Compound	Space group	Case	Functional	Remark	Result	experiment
SnAlNb₆	Pm3̄	-	r2SCAN	-	density of electronic states g(E) within roughly 0.4 eV on either side of the Fermi level 1.123 states/eV per atom	-
Si₂COS(010) surface	Cc	thickness t = 12.3 Å	PBEsol	-	VBM depth below vacuum 6.10 eV	-
CoAu	P4/mmm	(110) surface, 7.8 Å film	PBE	-	surface energy σ 1.30 J/m^2	-
TiNbO₄(010) surface	Cmmm	thickness t = 6.8 Å	r2SCAN	-	surface energy σ 0.71 J/m^2	-
Cd₂MgTe₃(010) surface	Imm2	thickness t = 13.7 Å	r²SCAN+rVV10	-	VBM depth below vacuum 5.83 eV	-
Ta₂CN	P3m1	-	r2SCAN	-	lattice parameter a 3.251 Å; c-axis length 5.887 Å	-
Al₄TaTi	Amm2	Nb substituting for Ta (Nb_Ta), site fraction 1/6	PET-MAD-S 1.6 (machine-learned potential)	-	energy of substitution -0.32 eV	-
NiAl2	C2/m	-	PET-OMat-S (machine-learned potential)	-	E_f -0.39 eV atom⁻¹	-
ordered Si₁.₅Ge₀.₅C	Pm	-	PET-OMat-S (machine-learned potential)	-	E_f 0.30 eV atom⁻¹	-
B1 BaO(001) surface	-	thickness t = 13.7 Å	SevenNet-l3i5 (machine-learned potential)	-	surface energy σ 0.32 J/m^2	-
ordered Cd₀.₈Hg₀.₂S	R3m	-	LDA	doubtful: the gap is so narrow that the bands may be inverted	direction-averaged hole mass mh (harmonic mean) 0.121 m0	-
ordered Zr₀.₅Ti₀.₅O₂(100) surface	I4̄m2	thickness t = 7.8 Å	HSE06	-	computed smallest valence-to-conduction band gap at the same k-point 4.937 eV	bulk Zr0.5Ti0.5O2 (alloy, Pbcn): band gap 3.65 eV (diffuse reflectance at room temperature)
GaInAl₂O₆	R3	Zn substituting for Ga (Zn_Ga), site fraction 1/4	SevenNet-0 (machine-learned potential)	-	energy of substitution 2.20 eV	-
Al₂GaPAs₂	P3m1	neutral antisite Al on the As sublattice (Al_As) (next to 3 Al and 1 Ga), +1.5% biaxial strain in the (0001) plane of the ordered structure, 24-atom supercell, referenced to the pure elements	PBE	doubtful	defect formation energy 2.98 eV	-
Hf₃S₅Te	-	two-dimensional (2D) nanosheet	HSE06	-	VBM depth below vacuum 5.46 eV	-
BiSb3S3Te3	Cm	sheet, 1 layer	PBE+D3(BJ)	-	energy of cleavage 0.46 J/m^2	-